Simulation summary

| formula | space group | system | theory | remark | result | expt. |
|---|---|---|---|---|---|---|
| Mo4 S4 Se6 W1 | - | substitutional Br on the Se site (site 1 of 6) in a sheet, substituted fraction x = 1/12 | MS1 | - | calculated maximum bandgap in the neighbourhood of the Fermi energy 1.278 eV; calculated HOMO-LUMO energy gap ΔE_HL 0.000 eV | - |
| wurtz-stannite Ag2CdSiS4 | - | substitutional Na on the Cd site, substituted fraction x = 1/4 | optB86b-vdW | - | calculated maximum bandgap in the neighbourhood of the Fermi energy 1.146 eV; calculated HOMO-LUMO energy gap ΔE_HL 0.000 eV | undoped Ag2CdSiS4 (Pmn21): band gap = 2.56 eV (powder, diffuse reflectance) |
| beta-Li3TaO4 | C2/c | Ru substituting for Ta, 1 in 4 | DD-r2SCANH | - | calculated maximum bandgap in the neighbourhood of the Fermi energy 4.803 eV; calculated HOMO-LUMO energy gap ΔE_HL 4.803 eV; net μ_spin per cell 3 μ_B; largest local magnetic moment (spin contribution) 2.172 μ_B | undoped Li3TaO4 (C2/c): smallest direct gap = 4.85 eV (diffuse reflectance) |
| sulvanite-type copper tantalum telluride | - | substitutional Se on the Te site, substituted fraction x = 1/16 | M06-SX | - | calculated maximum bandgap in the neighbourhood of the Fermi energy 1.946 eV; calculated HOMO-LUMO energy gap ΔE_HL 1.946 eV | - |
| ScGa3Al2N6 | R3 | C substituting for N (site 2 of 4), 1 in 24 | HSE06 | - | calculated maximum bandgap in the neighbourhood of the Fermi energy 2.497 eV; calculated HOMO-LUMO energy gap ΔE_HL 1.167 eV; net μ_spin per cell 1 μ_B; largest local magnetic moment (spin contribution) 0.426 μ_B | - |
| Al3 As4 In2 Sb1 | I-4m2 | neutral Al-on-As antisite defect (site 1 of 2), 30 atoms/cell | PBEsol | doubtful | calculated maximum bandgap in the neighbourhood of the Fermi energy 0.418 eV | - |
| diaboleite (H4Pb2CuO4Cl2) | - | - | MN15 | - | calculated maximum bandgap in the neighbourhood of the Fermi energy 4.646 eV; calculated HOMO-LUMO energy gap ΔE_HL 4.646 eV; largest local magnetic moment (spin contribution) 0.717 μ_B | - |
| Pd2 S1 Se1 Te2 | P2_1 | - | HSEsol+SOC | - | calculated maximum bandgap in the neighbourhood of the Fermi energy 0.495 eV; calculated HOMO-LUMO energy gap ΔE_HL 0.495 eV | - |
| wurtzite MgSe | P63mc | Sb substituting for Se, 1 in 24 | r²SCAN | - | calculated maximum bandgap in the neighbourhood of the Fermi energy 1.745 eV; calculated HOMO-LUMO energy gap ΔE_HL 0.718 eV | undoped MgSe (zinc blende, F-43m): band gap = 4.05 eV (300 K) |
| Hf2 Nb1 O8 Sc1 | I-4 | neutral Hf vacancy defect (4-fold site), 24 atoms/cell | HSE06 | doubtful | calculated maximum bandgap in the neighbourhood of the Fermi energy 2.141 eV | - |
| Mo3 Se4 | R-3 | substitutional Ta on the Mo site, substituted fraction x = 1/12 | HSE06 | - | calculated maximum bandgap in the neighbourhood of the Fermi energy 0.234 eV; calculated HOMO-LUMO energy gap ΔE_HL 0.000 eV | undoped Mo3 Se4 (Chevrel phase, R-3): band gap = 0 eV (a metal, no gap) |
| Ba2 La1 O6 Ru1 | P-1 | substitutional Br on the Ru site, substituted fraction x = 1/4 | PBEsol0 | not the ground state | calculated maximum bandgap in the neighbourhood of the Fermi energy 2.110 eV; calculated HOMO-LUMO energy gap ΔE_HL 2.110 eV; net μ_spin per cell 9 μ_B; largest local magnetic moment (spin contribution) 1.890 μ_B | - |